{"formula": "Cd4SSeTe2", "sg": "Amm2", "xc": "optB88-vdW", "volume [Å³ per atom]": 31.8}
{"formula": "In4NSb3", "sg": "No. 25", "xc": "HSE03+SOC", "volume [Å³ per atom]": 29.0}
{"formula": "Y3RhIn2Al3", "sg": "No. 189", "xc": "SevenNet-l3i5 (machine-learned potential)", "volume [Å³ per atom]": 21.9}
{"formula": "LuTi2Ga4", "sg": "No. 139", "xc": "PET-OMAD-S (machine-learned potential)", "volume [Å³ per atom]": 16.8}
{"formula": "Cd3Sn3BiAs2Sb3", "sg": "Cm", "xc": "GAM", "volume [Å³ per atom]": 36.8}
{"formula": "L12 TiAl3", "sg": "No. 221", "case": "+0.5% biaxial strain in the (001) plane", "xc": "mBEEF", "volume [Å³ per atom]": 15.5}
{"formula": "CuCd2GaSe4", "sg": "No. 82", "case": "-3.6% biaxial strain in the (110) plane", "xc": "SevenNet-l3i5 (machine-learned potential)", "volume [Å³ per atom]": 25.1}
{"formula": "ordered Sr0.5Ca0.5O2", "sg": "No. 5", "case": "+1.5% biaxial strain in the (001) plane", "xc": "PET-OMat-S (machine-learned potential)", "volume [Å³ per atom]": 14.6}
{"formula": "HfZrMoPd", "sg": "No. 99", "xc": "r²SCAN", "volume [Å³ per atom]": 18.3}
{"formula": "KTlS", "sg": "P3m1", "xc": "r2SCAN0", "volume [Å³ per atom]": 31.7}
{"formula": "delafossite AgAlO2", "sg": "No. 166", "measured": "AgAlO2 (P63/mmc): volume 11.09 Å³/atom (diffraction)", "xc": "HSE06", "volume [Å³ per atom]": 11.0}
{"formula": "Y5InN6", "sg": "No. 10", "case": "+2.4% biaxial strain in the (010) plane", "xc": "PBEsol", "volume [Å³ per atom]": 14.5}
{"formula": "Sr2Cr3As2O2", "sg": "No. 119", "case": "at 8 GPa", "xc": "r²SCAN", "volume [Å³ per atom]": 15.5}
{"formula": "Nb2V4N3", "sg": "C2", "xc": "r²SCAN", "volume [Å³ per atom]": 11.4}
{"formula": "ordered WS1.5Te0.5", "sg": "No. 156", "xc": "vdW-DF2", "volume [Å³ per atom]": 22.3}
{"formula": "Y2GaC", "sg": "No. 166", "xc": "r²SCAN", "volume [Å³ per atom]": 21.3}
{"formula": "Pb3SnS4", "sg": "No. 123", "xc": "MACE-MPA-0 (machine-learned potential)", "volume [Å³ per atom]": 26.7}
{"formula": "ordered In0.5Ga0.5Al2PBi2", "sg": "No. 8", "xc": "HISS+SOC", "volume [Å³ per atom]": 28.0}
{"formula": "SnSi4Ge2C", "sg": "No. 8", "case": "-4.5% biaxial strain in the (001) plane", "xc": "LDA", "volume [Å³ per atom]": 17.7}
{"formula": "TiRu", "sg": "No. 62", "measured": "TiRu (Pm-3m): volume 14.47 Å³/atom (diffraction)", "xc": "r²SCAN", "volume [Å³ per atom]": 14.9}
{"formula": "Cd3Hg3Se2Te4", "sg": "No. 8", "xc": "PET-MAD-S 1.6 (machine-learned potential)", "volume [Å³ per atom]": 33.3}
{"formula": "Ag3VSSe3", "sg": "No. 160", "xc": "r2SCAN+rVV10", "volume [Å³ per atom]": 27.5}
{"formula": "ordered Hg0.8Mg0.2S0.8Te0.2", "sg": "No. 44", "xc": "PBEsol", "volume [Å³ per atom]": 26.4}
{"formula": "Hf2TiMoN4", "sg": "No. 10", "xc": "HSE03", "volume [Å³ per atom]": 10.6}
{"formula": "PbO2", "sg": "No. 12", "case": "at 12 GPa", "measured": "PbO2 (P42/mnm) at ambient pressure: volume 13.88 Å³/atom (diffraction)", "xc": "SevenNet-0 (machine-learned potential)", "volume [Å³ per atom]": 12.1}
{"formula": "CuBO2", "sg": "No. 15", "xc": "MACE-MPA-0+D3(BJ) (machine-learned potential)", "volume [Å³ per atom]": 11.0}
{"formula": "YAlO3", "sg": "No. 167", "measured": "YAlO3 (P63/mmc): volume 12.34 Å³/atom (diffraction)", "xc": "SevenNet-0 (machine-learned potential)", "volume [Å³ per atom]": 10.4}
{"formula": "alpha-CuGaO2", "case": "+1.6% uniaxial strain along [0001]", "measured": "unstrained CuGaO2 (R-3m): volume 11.32 Å³/atom (diffraction)", "xc": "PBEsol", "volume [Å³ per atom]": 11.0}
{"formula": "AgIn2AsTe2", "sg": "No. 119", "xc": "PBEsol", "volume [Å³ per atom]": 31.3}
{"formula": "TiHfCN", "sg": "No. 119", "xc": "mBEEF", "volume [Å³ per atom]": 10.9}
{"formula": "half-Heusler ScNiSb", "sg": "No. 216", "xc": "PET-OMAD-S (machine-learned potential)", "volume [Å³ per atom]": 18.3}
{"formula": "MgBiO3", "sg": "No. 148", "xc": "MACE-MPA-0 (machine-learned potential)", "volume [Å³ per atom]": 13.9}